Computed values

MS2 run on In6P3AsSb2 (P3m1) (remark: doubtful: it includes the strain energy of another functional's geometry) finished: formation energy = -0.12 eV/atom
mTASK run on hexagonal CoB (No. 187), on the lattice of RuB finished: theoretical band gap = 0.00 eV [lab value: unstrained CoB (Pnma): band gap 0 eV (a metal, no gap)]
GGA-PBEsol run on Fe5Al3 (Cmmm), -0.75% uniaxial strain along [001] finished: reflectance at 589 nm = 57.67 %, refractive index at 589 nm = 3.239, extinction coefficient at 589 nm = 3.555, refractive index at 193 nm = 1.832, extinction coefficient at 193 nm = 1.972
HSE run on monoclinic AlBiO3 (No. 12) finished: theoretical band gap = 3.54 eV
DFT-LDA run on hexagonal NbRh3 (No. 194) finished: volume = 14.0 Å³/atom [lab value: NbRh3 (Pm-3m): volume 14.43 Å³/atom (diffraction)]
PET-OMAD-S (machine-learned potential) run on tetragonal MgCdZnHgS4 (No. 82) finished: formation energy = -0.76 eV/atom
r²SCAN run on orthorhombic KGaTe2 (No. 66) finished: electron effective mass = 0.85 m_e
HISS run on rhombohedral InGaCrAlO6 (No. 146), spins up-up-down finished: theoretical band gap = 5.34 eV
r²SCAN run on Sc2CrNi9 (P4/mmm), +1.5% uniaxial strain along [001], other dimensions held finished: magnetic moment = 0.08 μB/atom
r²SCAN run on monoclinic ZnSc2SnN4 (No. 6) finished: theoretical smallest direct gap = 1.276 eV
GGA-PBEsol run on hexagonal MoNbGe2 (No. 187), at 5 GPa finished: density of states within about 0.2 eV of the Fermi level = 1.290 states/eV per atom, mean Fermi velocity = 2.682 10⁵ m/s
DD-RSH-CAM run on tetragonal NaLiZnTe2 (No. 119) finished: theoretical band gap = 2.30 eV
rVV10 run on monoclinic SiMnSe4 (No. 12), -1% biaxial strain in the (100) plane finished: lattice constant a = 13.32 Å, lattice constant b = 3.517 Å, lattice constant c = 6.194 Å, density = 5.144 g/cm³, mean distance to the nearest neighbour = 2.487 Å, shortest distance from Se to its first shell of neighbours = 2.487 Å
r²SCANh run on monoclinic Li2Ga2SiS6 (No. 9) finished: theoretical smallest direct gap = 3.670 eV
r²SCAN+D3(BJ)-ATM run on HfPdCu (I4mm), -1% biaxial strain in the (110) plane finished: density of states within about 0.2 eV of the Fermi level = 0.355 states/eV per atom, mean Fermi velocity = 5.385 10⁵ m/s, energy relative to the unstrained cell = 3.834 meV/atom, mean in-plane stress, positive in tension = -3.945 GPa
r²SCAN+rVV10 run on orthorhombic TaRu2Co (No. 25) finished: volume = 13.5 Å³/atom
rVV10 run on Ti2Se3 (R-3m), -1% uniaxial strain along [11-20] finished: volume = 21.1 Å³/atom
GGA-PBEsol run on monoclinic AgCu2Sn4 (No. 12) finished: volume = 20.6 Å³/atom
r²SCAN run on Hf3ZrC2 (Pm), -1% uniaxial strain along [010] finished: lattice constant a = 5.644 Å, lattice constant b = 3.258 Å, lattice constant c = 5.729 Å, density = 10.96 g/cm³, mean distance to the nearest neighbour = 2.258 Å, shortest distance from Zr to its first shell of neighbours = 2.301 Å
MS0 run on ZrPt2Cu (I4/mmm) finished: volume = 15.3 Å³/atom
GGA-PBEsol run on trigonal MgHg4Zn3S8 (No. 156) finished: formation energy = -0.53 eV/atom
r²SCAN run on Hf6CN2 (P-31m), -1% biaxial strain in the (10-10) plane finished: lattice constant c = 5.159 Å, density = 13.19 g/cm³, mean distance to the nearest neighbour = 2.240 Å, shortest distance from C to its first shell of neighbours = 2.246 Å, longest distance from C to its first shell of neighbours = 2.269 Å, strain normal to the (10-10) plane = 0.466 %
HSE run on orthorhombic TaCoGa2 (No. 63) finished: theoretical band gap = 0.00 eV
MACE-MPA-0 (machine-learned potential) run on Ir4Cu5Al3 (P3m1) finished: formation energy = -0.24 eV/atom